{"formula": "Cu2ZrF8", "sg": "I422", "xc": "r2SCAN+D3(BJ)-ATM", "formation enthalpy [eV per atom]": -2.80}
{"formula": "Sr4ZnIn", "sg": "P4/mmm", "xc": "r2SCAN+SOC", "remark": "doubtful: it includes the strain energy of another functional's geometry", "formation enthalpy [eV per atom]": -0.26}
{"formula": "In2Ga2PSb3", "sg": "R-3m", "xc": "OFR2", "remark": "doubtful: it includes the strain energy of another functional's geometry", "formation enthalpy [eV per atom]": -0.02}
{"formula": "RhPt2B", "sg": "Pmmn", "xc": "HSE06", "remark": "doubtful: it includes the strain energy of another functional's geometry", "formation enthalpy [eV per atom]": -0.28}
{"formula": "RuGa2", "sg": "Fddd", "xc": "MACE-MPA-0 (machine-learned potential)", "formation enthalpy [eV per atom]": -0.38, "expt.": "formation enthalpy -0.425 eV per atom (give or take 0.017, by direct synthesis calorimetry)"}
{"formula": "Ac2Cu2O2SeS", "sg": "Imma", "xc": "MACE-MPA-0 (machine-learned potential)", "formation enthalpy [eV per atom]": -2.08}
{"formula": "ordered Cd0.75Hg0.25S", "sg": "Amm2", "xc": "PET-OMat-S (machine-learned potential)", "formation enthalpy [eV per atom]": -0.51}
{"formula": "CsAgO", "sg": "I4/mmm", "xc": "r2SCAN", "formation enthalpy [eV per atom]": -0.87}